Compound, Space group, Case, Method, Remark, Result, lab value
Mo2NbCN2, Pm, "-3.6% biaxial strain in the (001) plane, other dimensions held", DFT (PBE), -, density of states within about 0.2 eV of the Fermi level 0.373 states/eV per atom, -
WMoN2, P63/mmc, -, DFT (PBEsol), -, density of states within about 0.2 eV of the Fermi level 0.335 states/eV per atom, -
orthorhombic ordered Ta0.5Nb0.5As0.25P0.75, Pmm2, -, r2SCAN meta-GGA, "doubtful: the k-mesh, or the interpolation on it, may be too coarse", density of states within about 0.2 eV of the Fermi level 0.104 states/eV per atom, -
rhombohedral CoNiSi4, R-3m, at a pressure of 1.5 GPa, SCAN, -, density of states within about 0.2 eV of the Fermi level 0.166 states/eV per atom, -
tetragonal SnAl2PbO6, P4/mmm, at a pressure of 1.5 GPa, DFT (PBE), doubtful, density of states within about 0.2 eV of the Fermi level 0.193 states/eV per atom, -
wüstite (FeO), -, +2% isotropic strain within the (001) plane, DFT (PBEsol), -, density of states within about 0.2 eV of the Fermi level 0.711 states/eV per atom; mean Fermi velocity 3.249 10⁵ m/s; spin polarisation near the Fermi level -66.83 %; largest spin moment on one atom 3.482 μB, "FeO (Fm-3m): ordered moment = 4.03 μB (for Fe, for the composition Fe₀.₉₉O, at 8 K, by neutron diffraction, on a powder)"
orthorhombic Al2Ba3Si2, Immm, "+3% (010) biaxial strain, out-of-plane dimension fixed", DFT (PBE), -, density of states within about 0.2 eV of the Fermi level 0.453 states/eV per atom, -
tetragonal PdCoPt, I4mm, constrained to the FeCoPd lattice, DFT (PBE), -, density of states within about 0.2 eV of the Fermi level 1.203 states/eV per atom; mean Fermi velocity 2.974 10⁵ m/s; spin polarisation near the Fermi level -59.00 %; largest spin moment on one atom 1.968 μB, -
orthorhombic CrNBr, Cmmm, at a pressure of 6 GPa, r2SCAN meta-GGA, -, density of states within about 0.2 eV of the Fermi level 0.361 states/eV per atom; spin polarisation near the Fermi level 96.73 %; largest spin moment on one atom 2.291 μB, -
cubic ZnMn, Pm-3m, "+2% (110) biaxial strain, out-of-plane dimension fixed", r2SCAN meta-GGA, -, density of states within about 0.2 eV of the Fermi level 0.447 states/eV per atom; mean Fermi velocity 6.876 10⁵ m/s; spin polarisation near the Fermi level -39.00 %; largest spin moment on one atom 3.922 μB, "unstrained Mn0.50Zn0.50 (alloy, β1, CsCl type, Pm-3m): ordered moment = 3.4 μB (for Mn, canted, total Mn moment, neutron diffraction)"
tetragonal ordered Ta0.75Nb0.25C, P4/mmm, -, DFT (PBE), -, density of states within about 0.2 eV of the Fermi level 0.336 states/eV per atom, -
monoclinic NiPt3Si4, Pm, +2% isotropic strain within the (001) plane, DFT (PBEsol), -, "density of states within about 0.2 eV of the Fermi level 0.245 states/eV per atom; energy relative to the unstrained cell 9.713 meV/atom; mean in-plane stress, positive in tension 5.379 GPa", -
Bi7As3, Cm, -3% biaxial strain in the (010) plane, r2SCAN meta-GGA, doubtful, density of states within about 0.2 eV of the Fermi level 0.140 states/eV per atom, -
β-MgAgSb, -, -, DFT-LDA, -, density of states within about 0.2 eV of the Fermi level 0.329 states/eV per atom; shear modulus (Hill average) 15.88 GPa; Young's modulus (Hill average) 44.10 GPa; elastic constant C11 96.03 GPa; elastic constant C12 37.27 GPa; elastic constant C13 54.94 GPa, "MgAgSb (I-4c2): Young's modulus = 55 GPa (polycrystal, nanostructure, indentation)"
orthorhombic Mo3ZrN4, Cmmm, constrained to the ZrTi3N4 lattice, DFT (PBEsol), -, density of states within about 0.2 eV of the Fermi level 0.625 states/eV per atom, -
tetragonal GeZn3O4, P4/mmm, -, DFT (PBEsol), -, density of states within about 0.2 eV of the Fermi level 0.066 states/eV per atom, -
L12 Cu3Pd, -, +1% isotropic strain within the (111) plane, r2SCAN+SOC, -, "density of states within about 0.2 eV of the Fermi level 0.347 states/eV per atom; mean Fermi velocity 6.815 10⁵ m/s; energy relative to the unstrained cell 2.290 meV/atom; mean in-plane stress, positive in tension 2.800 GPa", -
monoclinic BiSb3Te6, Cm, -2% isotropic strain within the (001) plane, PBE+D3(BJ), "doubtful: the k-mesh, or the interpolation on it, may be too coarse", density of states within about 0.2 eV of the Fermi level 0.052 states/eV per atom, -
orthorhombic ordered W0.5Mo0.5, Cmmm, +2.4% isotropic strain within the (100) plane, r2SCAN meta-GGA, -, "density of states within about 0.2 eV of the Fermi level 0.498 states/eV per atom; mean Fermi velocity 7.711 10⁵ m/s; energy relative to the unstrained cell 30.11 meV/atom; mean in-plane stress, positive in tension 12.53 GPa", -
Cs3YbF6, Fm-3m, -, r2SCAN+rVV10, doubtful, density of states within about 0.2 eV of the Fermi level 1.142 states/eV per atom, -
orthorhombic Zr2CN, Pmmn, -, revTPSS, "doubtful: the k-mesh, or the interpolation on it, may be too coarse", density of states within about 0.2 eV of the Fermi level 0.215 states/eV per atom, -
B2 AlNi, Pm-3m, at a pressure of 2 GPa, DFT (PBE), -, density of states within about 0.2 eV of the Fermi level 0.419 states/eV per atom; mean Fermi velocity 7.322 10⁵ m/s, -
hexagonal TlZn3PAs2, P-6m2, -, WC, -, density of states within about 0.2 eV of the Fermi level 0.464 states/eV per atom, -
TlCuTiN2, P-4m2, -, RPBE, -, density of states within about 0.2 eV of the Fermi level 0.202 states/eV per atom, -